Computed values

According to HSE06, hexagonal Sr₅AuBi₃ (P6₃/mcm) has a calculated band gap of 0.0 eV. At the r2SCAN+rVV10 level, the (210) surface of InSn (P4/mmm) (remark: perhaps lowered by a distortion) shows a surface energy σ of 0.5 J/m^2. According to r2SCAN+rVV10, monoclinic Ge₄S₅ (C2/m) has a calculated density of 4.24 g/cc, a formation energy with respect to competing phases of 126 meV per atom, a crystal binding energy relative to isolated atoms of 3.72 eV/atom and a total DOS at the Fermi energy of 0.33 per eV per atom. Experiment gives Na3As (P63/mmc) a volume of 25.17 Å³/atom (diffraction). According to r2SCAN, hexagonal Na₃As (P6₃/mmc) has a mean atomic volume of 25 Å³/atom. At the AMSET (on r2SCAN's bands) level, tetragonal Zn₂GeSiAs₄ (I4̄) (wavelength: 630, thickness: 500, diameter: 5, bias: 0, gap: HSE06, bands: semilocal) shows a μn (photodiode) of 1492.7 cm² V⁻¹ s⁻¹ and a hole mobility in the photodiode of 445.3 cm² V⁻¹ s⁻¹. At the r2SCAN level, tetragonal Mo₂Si (I4/mcm) shows a calculated density of 8.44 g/cc, a formation energy with respect to competing phases of 61 meV per atom, a crystal binding energy relative to isolated atoms of 5.62 eV/atom and a total DOS at the Fermi energy of 0.72 per eV per atom. According to r2SCAN+U, rhombohedral GaCrF₆ (R3̄) has a magnetic moment per atom of 0.4 μB per atom. According to r2SCAN+U, triclinic MnPdPt₂O₆ (P1) has a calculated density of 9.08 g/cc. At the r2SCAN level, trigonal Na₂Co₂PtTe₆ (P3̄1m) shows a r2SCAN electronic dielectric constant of 15.87. At the r2SCAN+U level, tetragonal GeVO₄ (I4₁md) shows a phonon mean free path at 50% cumulative lattice thermal conductivity at room temperature (BTE, r2SCAN+U) of 48.5 nm and a four-phonon contribution to the total scattering rate of heat-carrying phonons at room temperature (BTE, r2SCAN+U) of 4.0 %. At the PBEsol level, hexagonal CrTc₂C₂ (P6₃/mmc) shows a ΔHf of -0.1 eV/atom. At the r2SCAN+rVV10 level, monoclinic BaPbV₂O₇ (Cc) shows a pressure coefficient of the mean refractive index of 13.05 10⁻³ per GPa, a largest longitudinal-mode acousto-optic figure of merit of 22.28 10⁻¹⁵ s³/kg and a maximum Brillouin figure of merit n⁷p²/(ρv) of 456 10⁻⁹ m² s/kg. According to PBE0, Cs2Er2W2SiO12 (P212121) has a ΔHf of -2.8 eV/atom. At the r2SCAN level, monoclinic Sr₈Be₂GeSi₅O₁₆(BO₃)₄ (P2) shows a ΔHf of -3.0 eV/atom. Experiment gives Al2O3 (corundum, R-3c) a bulk modulus of 257 GPa (298 K, isothermal, K' fixed at 4). According to r2SCAN, bixbyite-type Al₂O₃ has a B0 of 235 GPa. According to r2SCAN+rVV10, tetragonal LiGa₃As₂Se₂ (P4̄m2) has a mean atomic volume of 23 Å³/atom. At the r2SCAN level, triclinic SmAc₃Be₄O₁₀ (P1) shows a mean atomic volume of 12 Å³/atom. At the HSE06 level, triclinic (BF₃)(SeOF₂)(CF₄)₂ (P1) shows a calculated band gap of 6.7 eV. According to r2SCAN, the (110) surface of Rb4Ga4Ge19 (P-43n) has an ionization potential (IP) of 4.1 eV. According to r2SCAN+U, Rb2V2WTeO12 (C2) has a calculated density of 5.00 g/cc and a formation energy with respect to competing phases of 1 meV per atom. According to PBEsol, the (01-12) surface of Cr3Re2C4 (R3m) (no spin) has a surface energy σ of 3.6 J/m^2. According to r2SCAN+rVV10, Ca2AuBi (Fm-3m) has a B0 of 48 GPa. According to anisotropic Eliashberg theory in PBEsol, rhombohedral SnSbSe₃ (R3m) has a Tc obtained by solving the anisotropic Eliashberg equations of 6.3 K. At the AMSET without the carriers' screening of phonons (r2SCAN's bands fitted to HSE06's, with spin-orbit coupling) level, tetragonal NaIn₅Te₈ (I4̄m2) (temperature: 600, bands: hse06, carriers: holes, doping: 19) shows a p-type carrier mobility at 600 K computed with AMSET of 5 cm² V⁻¹ s⁻¹, a μh (AMSET, 600 K, second-best axis) of 6 cm² V⁻¹ s⁻¹, a ratio of POP to total scattering rate for holes in the pristine crystal at T = 600 K of 92 %, an intrinsic hole–polar-phonon scattering rate at 600 K of 220.4 per ps, a μp from AMSET at 600 K and 10¹⁹ holes/cm³ of 5 cm² V⁻¹ s⁻¹ and an AMSET electrical conductivity at 600 K for a hole concentration of 10¹⁹ cm⁻³ of 8 S/cm. At the r2SCAN level, Ta2WMo3N2 (P4mm) shows a ΔHf of -0.7 eV/atom. At the r2SCAN+rVV10 level, rhombohedral MoB₄ (R3̄m) shows a ΔHf of -0.2 eV/atom. At the r2SCAN+U level, monoclinic Li₇V₂O₆F₃ (C2/m) shows a ΔHf of -2.7 eV/atom. According to r2SCAN, Sr2CaSbO6 (P21/c) (remark: the magnetic order is undecided) has a maximum magnetic moment on an individual atom of 0.20 μB, a magnetisation μ0M of 0.08 T, an absolute spin polarisation at the Fermi level of 100 % and an energy change from FM to the most stable non-FM ordering of 5 meV per magnetic atom. At the r2SCAN+rVV10 level, orthorhombic BaAg₂GeTe₄(301) (I222) shows a surface energy σ of 0.5 J/m^2. According to r2SCAN, hexagonal CaTaN₂ (P6₃/mmc) has a calculated density of 8.62 g/cc, a formation energy with respect to competing phases of 79 meV per atom and a total DOS at the Fermi energy of 0.28 per eV per atom. At the r2SCAN+D4 level, Hg9Sc2Ge4F24 (P-3) shows a calculated density of 7.27 g/cc, a formation energy with respect to competing phases of 12 meV per atom and a total DOS at the Fermi energy of 0.06 per eV per atom. According to Ziman's formula (on r2SCAN's electron-phonon coupling, with PBEsol's spin-orbit correction), hexagonal LaTe (P6₃/mmc) (spin-orbit: if heavy) has a (1/ρ)(dρ/dT) of the phonon-limited resistivity at room temperature in r2SCAN with any SOC correction of 0.343 % per K.